Simulation summary

Compound; Symmetry; lab value; Theory; Remark; Result
TiRuTe; F-43m; -; r2SCAN; -; average volume per atom 19.0 A^3/atom
Sc5Al2N7; R-3m; -; PBE; -; formation energy from the elements -1.65 eV atom⁻¹
orthorhombic Tl₈SeS₄Te₃; Cmm2; -; PET-OMat-S (machine-learned potential); without LO-TO splitting; highest-frequency Γ mode without LO–TO splitting 260 cm⁻¹
orthorhombic CsAuSe; Cmcm; volume = 35.34 Å³/atom (diffraction); r2SCAN; -; average volume per atom 36.9 A^3/atom